{"formula": "chalcopyrite CdSnP₂", "sg": "No. 122", "case": "+3% shear, axes [110] and [001]", "xc": "DFT-PBEsol", "energy relative to the unstrained cell [meV/atom]": 2.883, "shear stress [GPa]": 1.229}
{"formula": "tetragonal BVO₄", "sg": "No. 141", "xc": "PET-MAD-S 1.6 (machine-learned potential)", "volume [Å³ per atom]": 8.0}
{"formula": "orthorhombic Ba₂AlAu", "sg": "No. 38", "xc": "r²SCAN+SOC", "density of states within about 0.2 eV of the Fermi level [states/eV per atom]": 0.672, "mean Fermi velocity [10⁵ m/s]": 3.077}
{"formula": "rhombohedral ScAs₃Se₂Te₄", "sg": "No. 160", "xc": "BEEF-vdW", "volume [Å³ per atom]": 28.3}
{"formula": "rhombohedral SrBi₂HfO₆", "sg": "No. 146", "xc": "r²SCAN+D3(BJ)", "remark": "without LO-TO splitting", "highest zone-center phonon [cm⁻¹]": 636}
{"formula": "orthorhombic CaAg₂Ge₂", "sg": "No. 69", "xc": "DFT-r2SCAN", "density of states within about 0.4 eV of the Fermi level [states/eV per atom]": 0.298}
{"formula": "hexagonal HfWS₂Te₂", "sg": "No. 187", "xc": "DFT (LDA)", "remark": "without LO-TO splitting", "highest zone-center phonon [cm⁻¹]": 369}
{"formula": "monoclinic HfVI₆", "sg": "No. 12", "case": "under biaxial strain of +0.75% in the (0001) plane", "xc": "DFT (LDA)", "largest spin moment on one atom [μB]": 2.686}
{"formula": "orthorhombic VRh", "sg": "No. 65", "case": "uniaxially strained by +1.6% along [001]", "xc": "SevenNet-l3i5 (machine-learned potential)", "lowest optical phonon at the zone centre (negative if imaginary) [cm⁻¹]": 76.87}
{"formula": "tetragonal MgZnO₂", "sg": "No. 123", "experiment": "MgZnO2 (alloy, P63mc): band gap 4.5 eV (film)", "xc": "DFT-PBEsol", "theoretical smallest direct gap [eV]": 2.877}
{"formula": "Au3Zn2Al", "sg": "Cmmm", "xc": "SG4", "density of states within about 0.2 eV of the Fermi level [states/eV per atom]": 0.214}
{"formula": "FeNi2MgN", "sg": "P4/mmm", "xc": "DFT-r2SCAN", "density of states within about 0.2 eV of the Fermi level [states/eV per atom]": 0.408, "spin polarisation near the Fermi level [%]": -22.20, "largest spin moment on one atom [μB]": 2.468}
{"formula": "tetragonal WRh₄", "sg": "No. 87", "xc": "WC", "formation energy [eV per atom]": -0.16}
{"formula": "rhombohedral YLiSTe", "sg": "No. 166", "xc": "PET-OMAD-S (machine-learned potential)", "lowest optical phonon at the zone centre (negative if imaginary) [cm⁻¹]": 57.03}
{"formula": "tetragonal Hf₃Zr₃Rh₄Cu₂", "sg": "No. 139", "xc": "DFT-PBEsol", "bulk modulus [GPa]": 168}
{"formula": "Sn7Si5C2", "sg": "R3m", "xc": "DFT-r2SCAN", "density of states within about 0.4 eV of the Fermi level [states/eV per atom]": 0.271}
{"formula": "tetragonal SrCuPF", "sg": "No. 129", "case": "in the SrCuAsF lattice", "xc": "DFT-HSE06", "remark": "without LO-TO splitting", "highest zone-center phonon [cm⁻¹]": 277}
{"formula": "rhombohedral CdHg₃Se₃Te", "sg": "No. 160", "xc": "r²SCAN+SOC", "formation energy [eV per atom]": -0.37}
{"formula": "rhombohedral KScIn₂Br₆", "sg": "No. 146", "xc": "DFT-r2SCAN", "hole mass (harmonic mean over directions) [m_e]": 2.570}
{"formula": "tetragonal GaAl₆BN₈", "sg": "No. 115", "xc": "PET-OMat-S (machine-learned potential)", "volume [Å³ per atom]": 10.1}
{"formula": "Cu2Sc2SO3", "sg": "Cm", "xc": "SevenNet-0 (machine-learned potential)", "bulk modulus [GPa]": 80}
{"formula": "rhombohedral ScTiFeRe₃", "sg": "No. 160", "xc": "DFT-PBEsol", "formation energy [eV per atom]": -0.23}
{"formula": "rhombohedral Ba₂SrAs₂O₈", "sg": "No. 166", "xc": "DD-RSH-CAM", "theoretical smallest direct gap [eV]": 8.564}
{"formula": "tetragonal Li₂UO₄", "sg": "No. 139", "experiment": "Li2UO4 (Pnma): formation enthalpy -1967.4 kJ/mol (298.15 K, solution calorimetry)", "xc": "BLYP", "remark": "doubtful: it includes the strain energy of another functional's geometry", "formation energy [eV per atom]": -2.78}